DFT results

Q: What does r2SCAN+D4 give for RuO2 (ruthenium dioxide) (P42/mnm)?
A: The m_spin(Ru) is 0.74 μ_B.

Experimentally, Se5 Th2 (Pbcn) has a volume of 24.07 Å³/atom (diffraction).
Q: What does SCAN give for Se5 Th2 (Pbcn)?
A: The volume is 24.4 Å3/atom.

Measurements on Al1 C3 Ta4 (P63/mmc) find a = 3.09, c = 23.71 Å (β, 413 MAX phase).
Task: estimate the PBE0 result for Al1 C3 Ta4 (P63/mmc).
Answer: lattice constant a 3.081 Å and unit-cell parameter c 24.552 Å

Q: What does AM05 give for A15 Cr3Ga?
A: The m_spin(Cr) is 0.00 μ_B.

Task: estimate the LAK result for L21 Ni2HfAl (remark: in its own antiferromagnetic order).
Answer: net magnetic moment μ 0.00 μB/atom

Experiment gives Co2FeSi (Fm-3m) an ordered moment of 1.2 μB (L2_1 full Heusler, for Co, 300 K, XMCD at L2) and an ordered moment of 2.6 μB (L2_1 full Heusler, for Fe, 300 K, XMCD at L2).
Task: estimate the B3LYP result for Co2FeSi (Fm-3m).
Answer: m_spin(Co) 1.57 μ_B and m_spin(Fe) 3.23 μ_B

Experimentally, NiCr2O4 (Fd-3m) has a C11 of 252 GPa (spinel) and a C12 of 140 GPa (spinel).
Task: estimate the r2SCAN0 result for spinel nickel chromite (Fd-3m).
Answer: isotropic shear modulus 71.2 GPa, isotropic Young's modulus 192 GPa, Poisson's ratio of a randomly oriented polycrystal 0.348, C11 276 GPa, C12 179 GPa and C13 179 GPa

Q: What does LAK give for CoF2 (cobalt(II) fluoride) (P42/mnm)?
A: The C33 is 207 GPa, the C44 is 35.3 GPa and the C66 is 90.0 GPa.

When LuPd3 (Pm-3m) is measured, the volume is 16.35 Å³/atom (diffraction).
Task: estimate the DFT-PBEsol result for L12 LuPd3.
Answer: volume 16.2 Å3/atom

In experiments on KI (Fm-3m), the highest zone-centre phonon is 101 cm⁻¹ (film, far-infrared transmission).
Q: What does AM05 give for rock-salt potassium iodide (remark: without LO-TO splitting)?
A: The ω_max(Γ) is 85 cm⁻¹.

Q: What does r2SCAN, corrected for spin-orbit coupling give for B1 Br3 O7 Pb7 (C2/c)?
A: The ΔHf is -1.36 eV/atom.

As measured, Co2TiSn (Fm-3m) has a = 6.073 Å (298 K).
Task: estimate the revPBE+D3 result for Heusler Co2TiSn.
Answer: lattice constant a 5.988 Å

Experimentally, TlAsS2 (P21/c) has a volume of 25.86 Å³/atom (diffraction).
Q: What does PBE0 give for TlAsS2 (P21/c)?
A: The volume is 28.3 Å3/atom.

Q: What does MS2 give for C14 Laves phase NbFe2?
A: The m_spin(Nb) is 0.32 μ_B and the m_spin(Fe) is 1.72 μ_B.

Task: estimate the DFT (LDA) result for pyrochlore lanthanum hafnate.
Answer: volume 13.6 Å3/atom

When YbSe (Fm-3m) is measured, the bulk modulus is 61 GPa (powder, high-pressure X-ray diffraction).
Task: estimate the vdW-DF2 result for rock-salt ytterbium monoselenide.
Answer: bulk modulus K 45 GPa

In experiments on Si2ON2 (Cmc21), the volume is 11.82 Å³/atom (diffraction).
Task: estimate the RPBE result for Si2ON2 (Cmc21).
Answer: volume 12.4 Å3/atom

As measured, Ge (Fd-3m) has a Debye temperature of 360 K (diamond, mean value).
Q: What does PBE0 give for diamond-cubic germanium (Fd-3m)?
A: The Debye temperature θD is 380 K.

Task: estimate the optB86b-vdW result for W5Si3-type Cr5Si3.
Answer: net magnetic moment μ 0.00 μB/atom

As measured, FeSi (P213) has a C44 of 139.2 GPa (single crystal, 6.5 K, ultrasonic pulse-echo).
Q: What does OFR2 give for ε-iron monosilicide (P213)?
A: The C33 is 430 GPa, the C44 is 170 GPa and the C66 is 170 GPa.

Experimentally, PdIn (Pm-3m) has a formation enthalpy of -0.6364 eV/atom (powder, 320 K, liquid-tin solution calorimetry).
Task: estimate the DFT-HSE06 result for CsCl-type PdIn.
Answer: ΔHf -0.69 eV/atom

In experiments on Fe2TiO4 (spinel, Fd-3m), the formation enthalpy is -1501.2 kJ/mol (298 K).
Task: estimate the DFT-PBEsol result for Fe2TiO4 (Imma).
Answer: ΔHf -1.86 eV/atom

In experiments on Li3N (P6/mmm), the volume is 11.36 Å³/atom (diffraction).
Task: estimate the DFT-HSE06 result for α-lithium nitride.
Answer: volume 10.7 Å3/atom

Task: estimate the DFT (LDA) result for corundum-type Mg4Ta2O9 (remark: the highest polar mode's).
Answer: zone-center TO phonon frequency 768 cm⁻¹